DFT results

We ran LDA (VWN) on a two-dimensional crystal of ZrSe2 (zirconium diselenide) and found that its calculated energy gap is 0.3 eV.
When WMoS4 (space group P-6m2) (-1% (0001) biaxial strain) is calculated with GW (G₀W₀@PBE), the calculated energy gap is 1.3 eV. Experimentally, unstrained WMoS4 (alloy, P63/mmc) has a band gap of 1.4 eV (photoluminescence at ambient conditions).
We ran HSE06@PBE on Tl2ClI (space group Amm2) and found that its calculated energy gap is 2.1 eV.
When LiS (space group P-62m) is calculated with HSE06@PBE, the calculated energy gap is 1.1 eV.
We ran WC on LaIr2 (space group Fd-3m) (-4.5% (001) biaxial strain) and found that its calculated energy gap is 0.0 eV. When unstrained LaIr2 (Fd-3m) is measured, the band gap is 0 eV (a metal, no gap).
When CsTlClF2 (space group Imm2) is calculated with GGA-PBEsol, the calculated energy gap is 2.3 eV.
When Cu2GaAlO4 (space group P2/m) (lattice parameters set to Cu2InAlO4 values) is calculated with GGA-PBEsol, the calculated energy gap is 1.0 eV. As measured, unstrained CuAl0.5Ga0.5O2 (alloy, R-3m) has a band gap of 2.84 eV (optical absorption).
When a two-dimensional crystal of SnTiSe4 is calculated with LDA, the calculated energy gap is 0.0 eV.
We ran GLLB-SC on HfSSe (space group P2/m) (uniaxial strain ε = -1% along [001]) and found that its calculated energy gap is 1.1 eV.
When a two-dimensional crystal of AgBr (silver(I) bromide) is calculated with HSE, the calculated energy gap is 3.0 eV.
When Cu2InGaO4 (space group P-3m1) is calculated with mBJ, the calculated energy gap is 0.7 eV.
We ran GLLB-SC on Ge2N2O (space group Cmc21) (+1.2% uniaxial strain along [001]) and found that its calculated energy gap is 4.3 eV.
We ran optB86b-vdW+U on Mg2ZnO3 (space group P63/mmc) and found that its calculated energy gap is 2.6 eV.
When CdZnSiO4 (space group Pmc21) is calculated with GGA-PBEsol, the calculated energy gap is 1.5 eV.
We ran GGA-PBE on TlInAsBr (space group Fmmm) (-1% (100) biaxial strain) and found that its calculated energy gap is 0.0 eV.
When MgPbSe2 (space group R3m) is calculated with GGA-PBEsol, the calculated energy gap is 1.0 eV.
When BaTaO3 (space group Pm-3m) is calculated with PBE+U, the calculated energy gap is 0.0 eV.
We ran GGA-PBEsol on SnSiC2 (space group P3m1) (uniaxial strain ε = -3% along [0001]) and found that its calculated energy gap is 0.6 eV.
We ran vdW-DF-cx on CuCo2O2S2 (space group Imma) (uniaxial strain ∥ [001]: +1%, transverse dimensions constant) and found that its calculated energy gap is 0.0 eV.
We ran r²SCAN on WGe2 (tungsten digermanide) (space group I4/mmm) (uniaxial strain ε = +0.75% along [001]) and found that its calculated energy gap is 0.0 eV.
We ran LDA on LaLuSc2O6 (space group P-3m1) and found that its calculated energy gap is 3.0 eV.
We ran GGA-PBE on MnFeCo (space group I4mm) (-2% uniaxial strain along [100]) and found that its calculated energy gap is 0.0 eV.
When HfZr2TiO8 (space group Pm) (uniaxial strain ∥ [100]: +3.6%, transverse dimensions constant) is calculated with GGA-PBE, the calculated energy gap is 3.1 eV.
When PbSn (space group R-3m) (-1.5% biaxial strain in the (10-10) plane) is calculated with GGA-PBEsol, the calculated energy gap is 0.0 eV.
We ran HSE06@PBE on GeSiO4 (space group Cmmm) (uniaxial strain ∥ [001]: +2%, transverse dimensions constant) and found that its calculated energy gap is 4.5 eV.
When TiGe (space group Fm-3m) is calculated with LDA, the calculated energy gap is 0.0 eV.
When Mg2CdZnO4 (space group P4/mmm) (+2% biaxial strain in the (110) plane, other dimensions held) is calculated with GGA-PBE, the calculated energy gap is 0.2 eV.
We ran RPBE on KCa4AsO3 (space group P-6m2) and found that its calculated energy gap is 1.5 eV.
When MgZnO2 (space group R-3m) is calculated with PBE0@PBE, the calculated energy gap is 5.2 eV. In the lab, Mg0.5Zn0.5O (alloy) shows a band gap of 4.5 eV (film, metastable solid solution).
We ran PBE0@PBE on GeSi2O6 (space group C222) (+3.6% biaxial strain in the (100) plane) and found that its calculated energy gap is 6.8 eV.
When La2FeSnS6 (space group Fm-3m) is calculated with LAK, the calculated energy gap is 0.0 eV.
We ran r²SCAN on Ni4Bi3Sb (space group P-6m2) and found that its calculated energy gap is 0.0 eV.